First-principles data

BSF [Amm2], S-site Cl, 1/8 substitution by HSE06+D3(BJ) (remark: doubtful: a missing or small moment may come from starting with too little spin, or none) -> calculated max. energy gap near E_F 3.448 eV, total magnetization of the cell 0.000 μB, largest local magnetic moment (spin contribution) 0.001 μB
Mg2SiO4 [P-3m1], Si-site Se, 1/6 substitution by DD-PBE0 -> calculated max. energy gap near E_F 6.186 eV, calculated gap between the highest occupied and lowest unoccupied levels 6.186 eV [experiment: undoped Mg2SiO4 (Pnma): optical gap = 8.4 eV (optical absorption and reflectivity)]
GaAl2BN4 [I-4], Zn substituting for Ga, 1 in 5 by HSE06 -> calculated max. energy gap near E_F 3.866 eV, calculated gap between the highest occupied and lowest unoccupied levels 0.000 eV, total magnetization of the cell 1 μB, largest local magnetic moment (spin contribution) 0.126 μB
AlBAs2 [P-4m2], B-site Sn, 1/8 substitution by MN15-L -> calculated max. energy gap near E_F 0.951 eV, calculated gap between the highest occupied and lowest unoccupied levels 0.000 eV
Mo2Hg2O7 [P-1], Hg-site Cd (site 2 of 2), 1/8 substitution by PBEsol -> calculated max. energy gap near E_F 1.736 eV, calculated gap between the highest occupied and lowest unoccupied levels 1.736 eV
BaTeS3 [Pnma], Ba-site Cs, 1/8 substitution by LDA -> calculated max. energy gap near E_F 1.681 eV, calculated gap between the highest occupied and lowest unoccupied levels 0.000 eV
ordered Mg0.5Cd0.5S [P3m1], Cd-site Mn (site 2 of 3), 1/9 substitution by PBEsol -> calculated max. energy gap near E_F 1.177 eV, calculated gap between the highest occupied and lowest unoccupied levels 1.177 eV
cubic perovskite MnTlCl3, neutral missing Cl atom, calculated in a cell of 30 atoms by HSE06 (remark: doubtful) -> calculated max. energy gap near E_F 3.569 eV, calculated gap between the highest occupied and lowest unoccupied levels 0.000 eV, total magnetization of the cell 0.500 μB, largest local magnetic moment (spin contribution) 4.559 μB
Ca2Ba2As2O [I4/mmm], As-site S, 1/10 substitution by HSE06 -> calculated max. energy gap near E_F 1.090 eV, calculated gap between the highest occupied and lowest unoccupied levels 0.000 eV
Tl2BaS2 [R-3m], Tl-site Zn, 1/14 substitution by B1WC -> calculated max. energy gap near E_F 0.865 eV, calculated gap between the highest occupied and lowest unoccupied levels 0.852 eV, total magnetization of the cell 1 μB, largest local magnetic moment (spin contribution) 0.087 μB
GaCuBr4 [I-4], Ga-site Sn, 20% Sn-doped by WC -> calculated max. energy gap near E_F 1.303 eV, calculated gap between the highest occupied and lowest unoccupied levels 0.107 eV
ZrGeO4 [I41/a], Ge-site vanadium, 1/8 substitution by DSH (remark: doubtful) -> calculated max. energy gap near E_F 5.146 eV
SnAu2Cs2S4 [Fddd], neutral missing Au atom, calculated in a cell of 36 atoms by HSE06 (remark: doubtful: the k-mesh, or the interpolation on it, may be too coarse) -> calculated max. energy gap near E_F 2.698 eV, calculated gap between the highest occupied and lowest unoccupied levels 0.000 eV
Ga8Te3SeS4 [P1], neutral Te interstitial, 32-atom cell by GW (G0W0@PBEsol) -> calculated max. energy gap near E_F 1.195 eV, calculated gap between the highest occupied and lowest unoccupied levels 1.195 eV
K3NO3 [I4cm], K-site Sr (6-fold site), 16.7% Sr-doped by PBEsol -> calculated max. energy gap near E_F 1.515 eV, calculated gap between the highest occupied and lowest unoccupied levels 0.000 eV
SnPb4S4Se [C2] by HSE06 (remark: doubtful: the cell's symmetry or starting geometry may have kept it from a lower structure) -> calculated max. energy gap near E_F 0.515 eV, calculated gap between the highest occupied and lowest unoccupied levels 0.515 eV
Zn6MgS7 [R3m], neutral missing Zn atom (site 4 of 6), calculated in a cell of 42 atoms by r²SCAN+rVV10 (remark: doubtful: the moment doesn't fit the electron count, so bands are partly filled on this k-mesh) -> calculated max. energy gap near E_F 2.302 eV, calculated gap between the highest occupied and lowest unoccupied levels 0.000 eV
CsBr3 [Pnma], Br-site Te (4-fold site), 1/24 substitution by HSE06 -> calculated max. energy gap near E_F 1.990 eV, calculated gap between the highest occupied and lowest unoccupied levels 1.261 eV, total magnetization of the cell 1 μB, largest local magnetic moment (spin contribution) 0.399 μB
cubic CaSiO3 perovskite [Pm-3m], Ca-site Pb, 7.14% Pb-doped by HISS+SOC -> calculated max. energy gap near E_F 6.711 eV, calculated gap between the highest occupied and lowest unoccupied levels 6.711 eV
HfSnS2Se2 [C2/m], Cl substituting for S (next to 3 Sn), 1 in 8 by HSE06+D3(BJ) -> calculated max. energy gap near E_F 1.169 eV, calculated gap between the highest occupied and lowest unoccupied levels 0.000 eV
Li3HTeO4 [P21/m], Li-site Cu (site 1 of 2), 1/12 substitution by mBEEF -> calculated max. energy gap near E_F 2.096 eV, calculated gap between the highest occupied and lowest unoccupied levels 2.096 eV
NaH4AsO5 [P21/m] by r2SCAN -> calculated max. energy gap near E_F 4.805 eV, calculated gap between the highest occupied and lowest unoccupied levels 4.805 eV
ordered In0.2Al0.8N [Imm2], neutral In-on-Al antisite (site 1 of 2), calculated in a cell of 50 atoms by DD-r²SCANH -> calculated max. energy gap near E_F 4.076 eV, calculated gap between the highest occupied and lowest unoccupied levels 4.076 eV [experiment: In0.2Al0.8N (alloy, P63mc): band gap = 4.24 eV (film, along c, 300 K, spectroscopic ellipsometry)]
Al2Ga2P3As [Pm] by HSE06 -> calculated max. energy gap near E_F 2.075 eV, calculated gap between the highest occupied and lowest unoccupied levels 2.075 eV
NiAgSO4F [P-1] by HSE06 (remark: doubtful) -> calculated max. energy gap near E_F 4.795 eV, calculated gap between the highest occupied and lowest unoccupied levels 4.795 eV, largest local magnetic moment (spin contribution) 1.780 μB
AlLiCs2Cl6 [Fm-3m] by HSE06 -> calculated max. energy gap near E_F 5.377 eV, calculated gap between the highest occupied and lowest unoccupied levels 5.377 eV
H4MnO2Br2 [C2/m] by HSE06 (remark: not the ground state) -> calculated max. energy gap near E_F 4.444 eV, calculated gap between the highest occupied and lowest unoccupied levels 4.444 eV, largest local magnetic moment (spin contribution) 4.397 μB
SrCsF3 [R-3c] by r²SCAN+SOC -> calculated max. energy gap near E_F 7.242 eV, calculated gap between the highest occupied and lowest unoccupied levels 7.242 eV
ZnCd4MgTe6 [P3m1] by HSE06 -> calculated max. energy gap near E_F 1.718 eV, calculated gap between the highest occupied and lowest unoccupied levels 1.718 eV
Mg3Cd2HgS6 [P3m1], Au substituting for Hg, 1 in 4 by r2SCAN (remark: doubtful: the moment doesn't fit the electron count, so bands are partly filled on this k-mesh) -> calculated max. energy gap near E_F 1.036 eV, calculated gap between the highest occupied and lowest unoccupied levels 0.000 eV
GeSbF5 [P1], Sb-site Sn (site 2 of 2), 1/4 substitution by rVV10 -> calculated max. energy gap near E_F 2.749 eV, calculated gap between the highest occupied and lowest unoccupied levels 0.275 eV
Bi2Sb4S2Te7 [P3m1] by TPSSh -> calculated max. energy gap near E_F 0.501 eV, calculated gap between the highest occupied and lowest unoccupied levels 0.501 eV